monoclinic BaSr2CaSe4 (P2/m), -1% [100] uniaxial strain by AM05 => energy relative to the unstrained cell 0.599 meV/atom, uniaxial stress, positive in tension -0.582 GPa
Cd2CuInS4 (I-42m) by r²SCAN => electron effective mass 0.11 electron masses
tetragonal HfFeGa5 (P4/mmm) by HSE06 => density of states within about 0.2 eV of the Fermi level 0.270 states/eV per atom, shear modulus (Hill average) 67.40 GPa, Young's modulus (Hill average) 170.9 GPa, elastic constant C11 234.8 GPa, elastic constant C12 44.51 GPa, elastic constant C13 84.80 GPa
orthorhombic Ga2InAsSb2 (Imm2) by r2SCAN+rVV10+SOC => volume 28.4 Å³ per atom
monoclinic ScBi3Se4Cl4 (Cm) by r2SCAN+D3(BJ)-ATM => volume 29.1 Å³ per atom
tetragonal SrLa2Se2F4 (I4/mmm) by GW (G₀W₀@HSE06) => computed smallest direct gap 3.139 eV
hexagonal Ta2TiB6 (P6/mmm) by LDA (VWN) => computed band gap 0.00 eV
trigonal TiPt2Se4Te2 (P-3m1) by r2SCAN+SOC => magnetic moment 0.02 μB per atom
Cu2IrZn (P4/mmm) by r2SCAN+SOC => formation energy -0.10 eV per atom
monoclinic Au2Al2SSe3 (C2) by PBEsol => lowest optical phonon at the zone centre (negative if imaginary) 35.61 cm⁻¹, mean electronic relative permittivity 8.635, long-wavelength refractive index (mean over directions) 2.939
Ti3Pt3Ge2Si (I-4m2) by mBJ => hole mass (harmonic mean over directions) 0.704 m_e
B3As2Sb (I-4m2), +2% biaxial strain in the (001) plane, other dimensions held by DD-RSH-CAM => computed band gap 1.33 eV
rhombohedral Zr3S2Se4 (R3), pressurized to 1 GPa by GFN1-xTB (tight binding) (remark: doubtful: it relaxed to a cell whose proportions differ from the given one's by over 8%; without LO-TO splitting) => highest zone-center phonon 265 cm⁻¹
trigonal In2Ga2Sb3As (P3m1), biaxially strained by +3% in the (0001) plane, cell otherwise fixed by PET-MAD-S 1.6 (machine-learned potential) => energy relative to the unstrained cell 17.86 meV/atom, mean in-plane stress, positive in tension 2.969 GPa
rhombohedral BaAg2Ga (R-3m) by r²SCAN => resistivity times mean free path, ρλ (along c) 72.46 10⁻¹⁶ Ω m²
BaMg5P4 (P-3m1), +1.5% uniaxial strain along [1-100] by PBEsol => static dielectric constant 20.1
rhombohedral K4CdBi2 (R-3m) by HSE06 => computed band gap 0.87 eV
ZnCdAl2I8 (P1) by LDA => volume 33.1 Å³ per atom
trigonal YCuTe2 (P-3m1) by SCAN => volume 25.6 Å³ per atom
monoclinic Ge2BiInSe5 (Cm) by PET-OMat-S (machine-learned potential) => lowest optical phonon at the zone centre (negative if imaginary) -84.55 cm⁻¹
monoclinic MoP2 (C2/m), pressurized to 12 GPa by AM05 => volume 13.4 Å³ per atom
ringwoodite (Mg2SiO4), -3.6% isotropic strain within the (001) plane by optB88-vdW => volume 9.2 Å³ per atom; vs measured: unstrained Mg2SiO4 (Fd-3m): volume = 9.36 Å³/atom (diffraction)
tetragonal NaPtPS4 (I4/mcm) by PBEsol => hole mass (harmonic mean over directions) 1.359 m_e, shear modulus (Hill average) 13.33 GPa, Young's modulus (Hill average) 33.66 GPa, elastic constant C11 24.12 GPa, elastic constant C12 11.87 GPa, elastic constant C13 8.97 GPa
CsGeSbI6 (P312), on the lattice of TlGeSbI6 by PBEsol => mean electronic relative permittivity 5.917, long-wavelength refractive index (mean over directions) 2.432
cubic Cr2Co (Fd-3m), biaxially strained by -1.5% in the (111) plane, cell otherwise fixed by HSE06 => computed band gap 0.00 eV
Ruddlesden-Popper Ba2SnO4 (I4/mmm), +1.6% isotropic strain within the (001) plane by r²SCAN => volume 16.8 Å³ per atom; vs measured: unstrained Ba2SnO4 (I4/mmm): volume = 16.17 Å³/atom (diffraction)
NbMo2 (Cmmm) by PBEsol => lowest optical phonon at the zone centre (negative if imaginary) 141.5 cm⁻¹, electron-phonon coupling constant λ 0.281, electrons' mean free path at 300 K 16.75 nm
AgZnInS3 (Cm) by PBEsol => electron effective mass 0.09 electron masses
tetragonal BeAg2TiSe4 (I-4), pressurized to 1 GPa by r²SCAN => change in volume -1.569 %
monoclinic Ti3Zn6Si2Ge (C2/m) by PBEsol => volume 14.0 Å³ per atom
NaSr2O6I (Fm-3m) by r²SCAN => volume 13.3 Å³ per atom
trigonal In5GaSe3S3 (P3m1), +2.25% isotropic strain within the (0001) plane by r2SCAN+D3(BJ) => strain normal to the (0001) plane -1.730 %